AuPS2, neutral S_P in a sheet, 32-atom cell / HSE06 hybrid DFT (remark: doubtful) / ionization potential 5.78 eV
LaFeSi2 [R-3m] / DFT (PBEsol) / lattice constant a 3.912 Å / lattice constant c 15.97 Å / density 5.905 g/cm³ / mean distance to the nearest neighbour 2.517 Å / shortest distance between two atoms 2.331 Å
Ca3Pd2Sn3(010) surface [C2/m], 4.6 Å film / PET-OMAD-S (machine-learned potential) / surface energy 0.98 J/m2
La3GaO [P4/mmm], neutral Ga_i, 25-atom cell / r2SCAN+SOC / density of states within about 0.4 eV of the Fermi level 0.741 states/eV per atom
NiAs-type MgTe(11-20) surface [P63/mmc], 10.5 Å film / HSE06 hybrid DFT / surface energy 0.45 J/m2
Mg2ZnCd2HgTe6 [Cm] / GW (G0W0 from HSE06) / computed band gap 2.12 eV
Ti5GeSb2 [I4/mcm] / DFT (PBEsol) / formation energy -0.67 eV/atom
CaMgZn2Al [I-4m2], (100) surface, 10.5 Å film / DFT (PBEsol) / surface energy 1.01 J/m2
IrPt5Pd4Si5 [C2], middle pair / OFR2 (remark: doubtful: it includes the strain energy of another functional's geometry) / interaction energy of the pair (negative for attraction) 0.021 eV
Hf2MoPtSi2 [Pmc21], Ga_Si (site 1 of 2), 1 in 8 / r2SCAN+SOC / density of states within about 0.4 eV of the Fermi level 0.591 states/eV per atom
Zn2SnGeS6 [R3] / r2SCAN+D3(BJ) / hole mass (harmonic mean over directions) 0.506 m_e / energy of mixing from ZnGeS3 and ZnSnS3 in the R-3 structure 6.880 meV/atom
Rb2K2OBr2 [I4/mmm] / HSE06 hybrid DFT / computed smallest direct gap 2.148 eV
TaW4Ge2Si8 [I4/mmm], Ga_Ge, 25% Ga / DFT-LDA / density of states within about 0.4 eV of the Fermi level 0.200 states/eV per atom
Ta4Rh [I4/m], (110) surface, 15.1 Å film / r2SCAN meta-GGA / mean distance to the nearest neighbour 2.751 Å / distance between the film's outermost nuclei 13.73 Å / shortest distance between two atoms 2.632 Å
Mo2As3 [C2/m] / DFT (PBEsol) / density of states within about 0.4 eV of the Fermi level 0.437 states/eV per atom
Ga8TeSe5S2 [Pm], Pb substituting for Ga (site 1 of 8), 1 in 32 / HSE06+D3(BJ) / computed widest gap near the Fermi level 0.964 eV / computed gap between filled and empty levels 0.000 eV
Zr5Ru4Ni(110) surface [P4/mmm], 9.1 Å film / PET-OMat-S (machine-learned potential) / surface energy 1.75 J/m2
InAlO3, thin (100)-oriented layer, about 10 Å thick (on the ordered crystal's own axes), with Se for the outermost O / MS-PBEl / ionization potential 5.78 eV
Pd2Au3CuSn6 [P-3m1], (10-10) surface, 3.6 Å film / r2SCAN meta-GGA / mean distance to the nearest neighbour 2.633 Å / distance between the film's outermost nuclei 2.405 Å / shortest distance between two atoms 2.578 Å
TiMnSb [P4/nmm], (100) surface, 10.2 Å film / DFT (PBEsol) (remark: doubtful) / density of states within about 0.2 eV of the Fermi level 0.725 states/eV per atom / spin polarisation near the Fermi level -18.85 % / largest spin moment on one atom 1.557 μB
ordered InTe0.5Se0.5 [Cm], free-standing 2D crystal, 1 layer / r2SCAN+D4 / formation energy -0.42 eV/atom
Ta2Ni3Zn(10-10) surface [P63/mmc], 4.2 Å film / r2SCAN meta-GGA / density of states within about 0.2 eV of the Fermi level 0.935 states/eV per atom
Zr2GaC [R-3m] / r2SCAN meta-GGA / density of states within about 0.4 eV of the Fermi level 0.329 states/eV per atom
D022 Pd3In, Y_In, 20% Y / LDA (VWN) / density of states within about 0.4 eV of the Fermi level 0.515 states/eV per atom
Y2ScInN4 [Pmm2], C_N (next to 3 In, 2 Sc and 1 Y), 1 in 16 / r2SCAN+SOC (remark: doubtful: it includes the strain energy of another functional's geometry) / substitution energy 3.43 eV
IrNi(10-10) surface [R-3m], 4.6 Å film / DFT (PBEsol) / density of states within about 0.2 eV of the Fermi level 2.013 states/eV per atom
Ni2AuCu(110) surface [P4mm], 3.8 Å film / r2SCAN meta-GGA (remark: doubtful) / work function 5.00 eV
Sr2TeH2 [I4/mmm], (100) surface, 12.3 Å film / HSE06 hybrid DFT / electron affinity 1.84 eV
Hf2NiCu3Ga2 [P3m1], neutral V_Ga (next to 6 Cu), 32-atom cell, from the pure elements / HSE06 hybrid DFT (remark: doubtful: it includes the strain energy of another functional's geometry) / formation energy 2.65 eV
YScSi(001) surface [I4/mmm], 7.6 Å film / MS1 (remark: doubtful: it includes the strain energy of another functional's geometry) / surface energy 0.97 J/m2
Sc4TiAs5 [I4/m], (100) surface, 8.4 Å film / HSE06 hybrid DFT / computed band gap 0.00 eV
rock-salt TaC / r2SCAN meta-GGA / formation energy -0.72 eV/atom [experiment: formation enthalpy = -144.1 kJ/mol (compiled thermochemical value)]